DFT results

Task: estimate the r2SCAN+rVV10 result for SrThZn4Ge4 [P4/mmm].
Answer: heat of formation -0.40 eV/atom

Task: estimate the r²SCAN result for SrRu2Si2 [I4/mmm].
Answer: net spin moment 0.00 μB/atom

Task: estimate the r²SCAN result for VP2 [C2/m] (nonmagnetic calculation).
Answer: heat of formation -0.66 eV/atom

Task: estimate the r2SCAN+D4 result for CuNbBr5Cl [P1].
Answer: average volume per atom 28.4 Å^3/atom

Q: What does r2SCAN+rVV10 give for Na2AgTaS4 [I-42m]?
A: The average volume per atom is 25.7 Å^3/atom.

Q: What does GGA-PBE give for Y3Rh [Pnma]?
A: The heat of formation is -0.51 eV/atom.

Task: estimate the HSE06 result for OsSbAs [P212121].
Answer: theoretical band gap Eg 1.08 eV

Task: estimate the DD-r2SCANH with spin-orbit coupling result for Rb5Lu(O2)4 [I222].
Answer: theoretical band gap Eg 5.61 eV

Task: estimate the r2SCAN+rVV10 result for KScGeS4 [P21].
Answer: theoretical density 2.89 g/cm^3, signed distance to the hull of all other phases (positive above) 37 meV atom⁻¹ and energy of cohesion 4.41 eV/atom

Task: estimate the DD-r2SCANH result for calcite-type MgCO3.
Answer: theoretical band gap Eg 9.74 eV

Task: estimate the r2SCAN+rVV10 result for Sr2MgIrO6 [I4/m].
Answer: average volume per atom 12.1 Å^3/atom

Task: estimate the r²SCAN result for Cs2Hg3In3 [P-6m2].
Answer: average volume per atom 39.8 Å^3/atom

Task: estimate the r2SCAN+rVV10 result for KAg2SI [Fmm2].
Answer: average volume per atom 27.1 Å^3/atom

Q: What does r2SCAN+rVV10 give for Li2PtS3 [P-31m]?
A: The heat of formation is -0.93 eV/atom.

Task: estimate the r2SCAN+rVV10 result for BeMnCl4 [Cmcm].
Answer: maximum atomic magnetic moment μ_max 4.40 μB, μ0M 0.00 T and ferromagnetic stabilization energy relative to the lowest competing magnetic order -5 meV per magnetic atom

Q: What does HSE06 give for AcTeF [P4/nmm]?
A: The theoretical band gap Eg is 1.85 eV.

Q: What does r²SCAN give for Sr3FeRuO7 [I4mm]?
A: The net spin moment is 0.00 μB/atom.

Q: What does r2SCAN+rVV10 give for GdWO3N [Cc]?
A: The heat of formation is -2.56 eV/atom.

Task: estimate the the Hubbard-I limit (on PBEsol, with multiplets scaled to measurement) result for A-type Pr2O3.
Answer: f-ion oxidation state (Hubbard-I) 3 and Hubbard-I charge-transfer energy ΔCT (filled bands → f shell) 5.7 eV

Q: What does r2SCANh give for LiLu5Ti2O12 [P-1]?
A: The theoretical band gap Eg is 4.60 eV.

Task: estimate the r²SCAN result for CaMn2N3 [P3112].
Answer: theoretical density 5.02 g/cm^3, signed distance to the hull of all other phases (positive above) 119 meV atom⁻¹, energy of cohesion 4.48 eV/atom and Fermi-level density of states 0.06 per eV per atom

Task: estimate the r²SCAN result for NdFeRh3B [P6/mmm] (remark: 4f moments left out).
Answer: net spin moment 0.65 μB/atom

Task: estimate the HSE06 result for KAlF4 [P4/mbm].
Answer: theoretical direct band gap 9.57 eV

Q: What does r2SCAN+rVV10 give for NaAg2PS4 [I222]?
A: The theoretical density is 3.97 g/cm^3, the signed distance to the hull of all other phases (positive above) is 6 meV atom⁻¹ and the energy of cohesion is 3.43 eV/atom.

Q: What does r²SCAN give for NiPtZn2 [P4/mmm]?
A: The theoretical band gap Eg is 0.00 eV.

Task: estimate the HSE06 result for Cs2CuO2 [I4/mmm].
Answer: net spin moment 0.00 μB/atom

Task: estimate the HSE06 result for RbNaPbSe2 [I-4m2].
Answer: theoretical direct band gap 1.34 eV

Q: What does GGA-PBE give for In2MoO4 [C2/c]?
A: The heat of formation is -1.53 eV/atom.

Task: estimate the constrained RPA (on PBEsol's bands without spin) result for double perovskite Sr2CuTeO6.
Answer: partially screened Coulomb interaction U of the frontier d bands (cRPA) 1.9 eV, cRPA U/W ratio of the frontier d bands 2.91 and ion-to-ion electron-transfer cost over the orbitals' spread due to hopping 3.00

Q: What does GGA-PBE give for T-YTaO4 [I41/a]?
A: The theoretical density is 7.30 g/cm^3, the signed distance to the hull of all other phases (positive above) is 13 meV atom⁻¹ and the energy of cohesion is 7.38 eV/atom.
When YTaO4 (phase not stated) is measured, the density is 7.5 g/cm³ (Nb-activated phosphor).

Task: estimate the r²SCAN result for Ta2B9 [P-62m].
Answer: average volume per atom 8.2 Å^3/atom

Task: estimate the r²SCAN result for bcc Al.
Answer: theoretical density 2.76 g/cm^3, signed distance to the hull of all other phases (positive above) 114 meV atom⁻¹, energy of cohesion 3.48 eV/atom and Fermi-level density of states 0.39 per eV per atom
Experimentally, Al (Fm-3m) has a cohesive energy of 330 kJ/mol (sublimation enthalpy at 298 K). Experimentally, Al (cubic, Fm-3m) has a density of 2.7 g/cm³ (293 K).